| Formula | Space group | Case | Functional | Remark | Result | lab value |
|---|---|---|---|---|---|---|
| Sc2InAl2N5 | Imm2 | (010) surface, 6.6 Å film | DFT-PBEsol | - | ionization potential (IP) 4.20 eV | - |
| trigonal InGa5P3As3 | P3m1 | lead dopant on an indium site (PbIn), 1 in 4 | DFT-r2SCAN | - | energy of substitution 1.66 eV | - |
| orthorhombic WTiV2O8 | Cmmm | tantalum dopant on a vanadium site (Ta_{V}), 1 in 4 | MS0 | - | N(E) within ~0.4 eV of EF 0.221 states/eV per atom; spin polarisation of the electronic states near the Fermi level 57.03 %; total magnetic moment per cell 6 Bohr magnetons; maximum local spin moment 1.973 Bohr magnetons | - |
| tetragonal PdNiGe | P4/nmm | bismuth dopant on a palladium site (BiPd), 1 in 8 | optB88-vdW | - | N(E) within ~0.4 eV of EF 0.406 states/eV per atom | - |
| rhombohedral Hf6AlN(11-20) surface | R-3 | 12.4 Å film | DFT-r2SCAN | - | specific surface energy 2.18 J/m2 | - |
| tetragonal Hf2Pt2GaBi(110) surface | I-42d | 6.7 Å film | DFT-PBEsol | - | work function 4.23 eV | - |
| wurtzite MgTe | P63mc | Na substituting for Mg, 1 in 18 | PBEsol+D3(BJ) | doubtful: the moment doesn't fit the electron count, so bands are partly filled on this k-mesh | total magnetic moment per cell 0.878 Bohr magnetons; maximum local spin moment 0.078 Bohr magnetons | - |
| MgScCu2Ga2 | P-3m1 | (11-20) surface, 10.6 Å film | vdW-DF3-opt1 | - | N(E) within ~0.2 eV of EF 0.508 states/eV per atom | - |
| orthorhombic SiO2 (silicon dioxide) | P212121 | - | DFT-r2SCAN | - | mean atomic volume 14.4 Å^3/atom | volume = 15.57 Å³/atom (diffraction) |
| CsIBr2 | R-3m | (10-10) surface, 11.1 Å film | DFT-HSE06 | - | calculated minimum direct band gap 3.002 eV | - |
| trigonal ZrPt2Se6 | P-3m1 | tantalum dopant on a zirconium site (TaZr), 1 in 4 | r2SCAN+D3(BJ) | - | lattice constant a 3.711 Å; cell parameter along the c axis 16.90 Å; avg. dopant–NN distance (6 neighbors) 2.610 Å; lattice volume change on a per-atom basis -0.389 % | - |
| Mg2Zn4S3Se3 | Cm | neutral Zn vacancy (site 4 of 4), 24-atom cell | DFT-PBEsol | doubtful | total magnetic moment per cell 0.125 Bohr magnetons; maximum local spin moment 0.025 Bohr magnetons | - |